Within r2SCAN meta-GGA, Hg2MoO5 (P-1) is found to have a cell volume per atom of 16 A^3/atom.
Sc2ZrRhC4 (Immm) (no spin) was studied in r2SCAN meta-GGA, where its cell volume per atom equals 12 A^3/atom.
La9Rh2Si2P7 (I4/mmm) was studied in r2SCAN meta-GGA, where its cell volume per atom equals 26 A^3/atom.
Within r2SCAN meta-GGA, Zr6RuAs2 (P-62m) is found to have a cell volume per atom of 20 A^3/atom.
In the lab, K2TeS3 (P21/c) shows a volume of 31.75 Å³/atom (293 K, diffraction). K2TeS3 (Cc) was studied in HSEsol, where its cell volume per atom equals 31 A^3/atom.
Within HSEsol, CaAl2Se4 (I422) is found to have a cell volume per atom of 24 A^3/atom.
As measured, Ta2O5 (Pmmm) has a volume of 12.73 Å³/atom (diffraction). Within r2SCAN+U, B-Ta2O5 (C2/c) (no spin) is found to have a cell volume per atom of 12 A^3/atom.
Within r2SCAN+rVV10, MnBe2P2 (P-3m1) is found to have a cell volume per atom of 14 A^3/atom.
Lu2ZnSe4 (Fd-3m) was studied in HSE06+D3, where its cell volume per atom equals 25 A^3/atom.
Experiment gives NiBr2 (R-3m) a volume of 24.21 Å³/atom (diffraction). NiBr2 (nickel bromide) (Pnnm) (no spin) was studied in r2SCAN+rVV10, where its cell volume per atom equals 25 A^3/atom.
NaHF(BF4) (P-1) was studied in r2SCAN meta-GGA, where its cell volume per atom equals 13 A^3/atom.
In the lab, VIr (P4/mmm) shows a volume of 13.79 Å³/atom (diffraction). tetragonal VIr was studied in r2SCAN meta-GGA, where its cell volume per atom equals 14 A^3/atom.
Na2Ag2GeO4 (Pban) was studied in r2SCAN meta-GGA, where its cell volume per atom equals 17 A^3/atom.
ScTi3Se8 (P-3m1) was studied in r2SCAN meta-GGA, where its cell volume per atom equals 23 A^3/atom.
Within r2SCAN+U, TlMnCl3 (thallium manganese chloride) (Pnma) is found to have a cell volume per atom of 25 A^3/atom.
Within r2SCAN+rVV10, Ge9As2Te9 (Cm) is found to have a cell volume per atom of 27 A^3/atom.
Within r2SCAN+rVV10, Sr2ThTe4 (I-42d) is found to have a cell volume per atom of 33 A^3/atom.
MnGeIrO6 (P-42_1m) was studied in r2SCAN meta-GGA, where its cell volume per atom equals 10 A^3/atom.
Within rev-vdW-DF2, LiTlO (R-3m) is found to have a cell volume per atom of 16 A^3/atom.
Measurements on Mn2P (P-62m) find a volume of 12.26 Å³/atom (diffraction). Within r2SCAN meta-GGA, Fe2P-type dimanganese phosphide (P-62m) is found to have a cell volume per atom of 12 A^3/atom.
Experiment gives LiNbS2 (P63/mmc) a volume of 15.49 Å³/atom (diffraction). 2H-LiNbS2 was studied in r2SCAN+rVV10, where its cell volume per atom equals 16 A^3/atom.
Within DFT (PBEsol), Ti2Al (P6_3/mmc) is found to have a cell volume per atom of 16 A^3/atom.
V2CrC3 (P63/mmc) was studied in DFT (PBE), where its cell volume per atom equals 9 A^3/atom.
In the lab, ErNiSb (F-43m) shows a volume of 20.55 Å³/atom (diffraction). half-Heusler ErNiSb (F-43m) was studied in DFT (PBE), where its cell volume per atom equals 21 A^3/atom.
Within PBE+U, LiCr2O4 (C2/m) is found to have a cell volume per atom of 10 A^3/atom.
Tl3CdSbO5 (P-1) was studied in r2SCAN+rVV10, where its cell volume per atom equals 18 A^3/atom.
Within r2SCAN meta-GGA, ZrHgAs2 (P-4m2) is found to have a cell volume per atom of 28 A^3/atom.
BaMgAsH (Pmn2_1) was studied in r2SCAN meta-GGA, where its cell volume per atom equals 22 A^3/atom.
LiVMoO6 (Cm) was studied in DFT (PBE), where its cell volume per atom equals 12 A^3/atom.
NiCo2ReO6 (R3) was studied in r2SCAN+U, where its cell volume per atom equals 10 A^3/atom.
Within r2SCAN meta-GGA, GdMg3Rh5B (P2/m) is found to have a cell volume per atom of 15 A^3/atom.
Sc3Al2N4 (R-3m) was studied in r2SCAN meta-GGA, where its cell volume per atom equals 12 A^3/atom.